Calculations on the vanadium molybdenum nitride VMoN (P4/nmm) (on the lattice of TaMoN) with r2SCAN+SOC yield a density of states N(E) averaged over approximately E_F ± 0.2 eV of 0.616 states/eV per atom.

Calculations on Cu2ZnSiSeSTe2 (Cm) with HSE06 yield a computed electronic band gap of 1.05 eV.

With PBEsol, we obtain for the gold tin antimonide AuSnSb2 (Cmmm) (at 1 GPa) a density of states N(E) averaged over approximately E_F ± 0.2 eV of 0.449 states/eV per atom and a mean Fermi speed of 9.464 10⁵ m/s.

With HSE06, we obtain for the scandium indium nitride Sc3InN4 (Pm-3m) (at 1.5 GPa) a computed electronic band gap of 1.42 eV.

With r2SCAN+D3(BJ), we obtain for chalcopyrite zinc tin nitride (+0.5% biaxial strain in the (001) plane) a strain energy of 0.349 meV/atom and a ⟨σ_∥⟩ (tension positive) of 0.833 GPa.

With r2SCAN, we obtain for AuInTe4 (C2/m) (+3% biaxial strain in the (001) plane, other dimensions held) a lowest zone-centre optic mode frequency (negative when imaginary) of 27.59 cm⁻¹.

With optB88-vdW, we obtain for SiCN2 (Pmn21) (+1% biaxial strain in the (001) plane) a computed minimum direct energy gap of 2.225 eV.

With HSE06, we obtain for gallium nitride (GaN) (+1.2% uniaxial strain along [11-20]) a computed minimum direct energy gap of 3.175 eV, a strain energy of 1.608 meV/atom and a σ (uniaxial, tension positive) of 3.654 GPa. Experiment gives unstrained GaN (wurtzite, P63mc) a band gap of 3.42 eV.

Calculations on Cu2Ge3S2Se3 (R3m) (at 0.5 GPa) with HSE06 yield a density of states N(E) averaged over approximately E_F ± 0.2 eV of 0.384 states/eV per atom.

Calculations on the zirconium arsenide Zr3As4 (I-43d) with PBEsol yield an E_f of -1.01 eV/atom.

With PBEsol, we obtain for the indium aluminum nitride InAl3N4 (P3m1) (+3% uniaxial strain along [0001]) a strain energy of 9.840 meV/atom and a σ (uniaxial, tension positive) of 9.287 GPa.

With PET-OMAD-S (machine-learned potential), we obtain for tetragonal palladium oxide an atomic volume of 12.3 A^3/atom. Experimentally, PdO (P42/mmc) has a volume of 12.23 Å³/atom (diffraction).

Calculations on BaRhGa3 intermetallic (I4mm) with MACE-MPA-0 (machine-learned potential) yield a C44 of 29.01 GPa, a Poisson's ratio ν_H in the Hill approximation of 0.295, a polycrystalline longitudinal sound velocity of 3.360 km s⁻¹, a polycrystalline shear wave velocity of 1.811 km s⁻¹ and a θ_D from elastic constants of 213.9 K.

With PBEsol, we obtain for AuGeBi (P3m1) a lowest zone-centre optic mode frequency (negative when imaginary) of 77.07 cm⁻¹.

With SCAN, we obtain for copper gallium diselenide (CuGaSe2) (R-3m) (remark: doubtful: it includes the strain energy of another functional's geometry) an E_f of -0.24 eV/atom. As measured, CuGaSe2 (I-42d) has a formation enthalpy of -316.6 kJ/mol.

With PBEsol, we obtain for disodium cyanamide (Na2CN2) (C2/m) a static relative permittivity of 6.6.